Calculated properties

According to PBEsol, tetragonal zirconium molybdenum carbide ZrMoC2 (space group P4/mmm, No. 123) (+1.5% biaxial strain parallel to (001)) has a density of electronic states g(E) within roughly 0.2 eV on either side of the Fermi level of 0.432 states/eV per atom, a ⟨v_F⟩ of 6.209 10⁵ m/s and an average in-plane normal stress (+ tensile, − compressive) of 9.753 GPa. According to PBEsol, tetragonal lead calcium hafnium oxide PbCaHf2O6 (space group P4/mmm, No. 123) (3 GPa) has a relative volume change of -1.600 %. At the PBEsol level, monoclinic tin silicide Sn5Si7 (space group Cm, No. 8) shows a density of 4.290 g/cm³, a mean NN distance of 2.468 Å, a unit-cell parameter a of 13.70 Å, a unit cell dimension b of 4.172 Å, a c-axis lattice parameter of 11.84 Å and a ∠(a, c) of the conventional cell of 115.3 degrees. According to PBE, CdZnS2 (space group P3m1) (-2.4% biaxial strain in the (10-10) plane) has a conduction-band effective mass of 0.15 mₑ. At the PBE+D3(BJ) level, Ti3ReS8 (space group Pmm2) shows a formation enthalpy of -1.14 eV atom⁻¹. According to LDA, a sheet of HfSnS4 has an ionization potential (IP) of 6.75 eV. According to EAM (force field), Co3NiCu4 (space group C2) has a bulk elastic modulus of 141 GPa. At the LDA level, tetragonal tungsten niobium carbide W2Nb2C3 (space group I4/mmm, No. 139) shows a density of electronic states g(E) within roughly 0.2 eV on either side of the Fermi level of 0.509 states/eV per atom. At the GW (G₀W₀@PBE) level, BN (space group P-6m2) (+2% biaxial strain in the (0001) plane) shows a theoretical E_g (direct) of 5.903 eV. Experimentally, BN (hexagonal (h-BN), P63/mmc) has a smallest direct gap of 6.45 eV (film, doped, 300 K, photocurrent excitation spectroscopy). At the PBEsol level, rhombohedral potassium zinc phosphide K4ZnP2 (space group R-3m, No. 166) (+4.5% biaxial strain parallel to (0001)) shows a strain component in the direction normal to (0001) of -1.411 %. At the PBE level, tetragonal In2BPAs2 (space group I-4m2, No. 119) shows a bulk elastic modulus of 67 GPa. At the PBE level, face-centered cubic elemental rhodium shows an elastic modulus C44 of 187.3 GPa, a Poisson's ratio from the Hill-averaged bulk and shear moduli of 0.250, a speed of sound (longitudinal, polycrystalline) of 6.185 km s⁻¹, an isotropic aggregate V_S of 3.573 km s⁻¹ and an elastic-constant Debye temperature T_D of 489.6 K. Measurements on it find a C44 of 184 GPa (fcc, 300 K), a Poisson's ratio of 0.26 (fcc, 298 K, annealed), a longitudinal speed of sound of 6194 m/s (fcc), a transverse speed of sound of 3470 m/s, or 3.47 km/s and a Debye temperature of 512 K (compiled low-temperature limit). At the PBE+D3(BJ) level, HfF2I2 (space group Cmmm) (at 1.5 GPa) shows a first-shell F bond distance (max.) of 2.054 Å and a relative volume change of -5.304 %. According to PBEsol, monoclinic lanthanum yttrium oxide La4Y2O9 (space group C2/m, No. 12) (-0.75% biaxial strain parallel to (001)) has a conduction-band effective mass of 1.20 mₑ. At the PBE level, monoclinic SnSi2O6 (space group C2, No. 5) (-2.4% biaxial strain parallel to (001)) shows a unit-cell parameter a of 9.131 Å, a unit cell dimension b of 4.841 Å, a c-axis lattice parameter of 5.823 Å, a density of 3.495 g/cm³, a mean NN distance of 1.675 Å and a shortest bond length from O to its first coordination sphere of 1.637 Å. According to r2SCAN+rVV10, rhombohedral Pd-Cu-Sn compound Pd3Cu3Sn2 (space group R3m, No. 160) (remark: doubtful: it includes the strain energy of another functional's geometry) has a formation enthalpy of -0.25 eV atom⁻¹.